Calculated properties

With PET-OMat-S (machine-learned potential), we obtain for HfVGa4 (Pmmm) a formation energy from the elements of -0.13 eV atom⁻¹.
With PET-OMat-S (machine-learned potential), we obtain for Ta5NbN6 (Imm2) a formation energy from the elements of -1.18 eV atom⁻¹.
In the lab, GaS (phase not stated) shows a band gap of 2.5 eV (indirect, bulk). With GW (G0W0@PBEsol), we obtain for gallium(II) sulfide (GaS) (P-6m2) (remark: doubtful: the step to a band edge, which was taken from another method's bands, may not hold here) a computed energy band gap of 2.30 eV.
As measured, unstrained Rb2GeS3 (C2/m) has a volume of 30.40 Å³/atom (296 K, diffraction). With PET-OMat-S (machine-learned potential), we obtain for Rb2GeS3 (C2/m) (+3% biaxial strain parallel to (001)) a volume of 33.8 Å³ per atom.